Calculated properties

LaTa3O9 [P21/m], (10-2) surface / r2SCAN / surface formation energy 0.84 J/m2
Ta2 Te2 V1 [I4/mmm] / r2SCAN+rVV10 / enthalpy of formation -0.26 eV atom⁻¹
Ba4 C4 F2 Mg1 N8 [P21/c] / r2SCAN / net spin moment 0.00 μ_B/atom
Cd2 Ni1 Ti4 [I4/mmm], (001) face / r2SCAN / work function Φ 3.82 eV
copper cadmium tin sulfide [I-4], (110) face / r2SCAN+rVV10 / surface formation energy 0.92 J/m2
P3 Sr1 [C2/m] / r2SCAN / enthalpy of formation -0.78 eV atom⁻¹
LiPt2Cu3 [Pmmm] / r2SCAN / K0 158 GPa
Ge1 Hf1 Se3 [Pnma] / r2SCAN+rVV10 / net spin moment 0.00 μ_B/atom
zirconium silicon selenide [P4/nmm] / r2SCAN / atomic volume 18.8 Å^3/atom; vs measured: volume 18.30 Å³/atom (diffraction)
CsNa2Th4Mg6P6N4F [I4/mmm] / r2SCAN+rVV10 / K0 65 GPa
calcium metatantalate [Pmc21], (111) face / r2SCAN / surface formation energy 1.30 J/m2
AgMgGaTe3 [Cm] / r2SCAN+rVV10 / K0 44 GPa
Hf4InPb2N2 [P63/mmc] / r2SCAN / atomic volume 19.4 Å^3/atom
MgZnO2 [I-42d], (103) surface / r2SCAN / surface formation energy 1.64 J/m2
C1 Ca3 O5 [I4/mcm], (110) face / r2SCAN / surface formation energy 1.01 J/m2
La4 Pd2 Te8 Th1 [I-4] / HSE06 / theoretical band gap 1.52 eV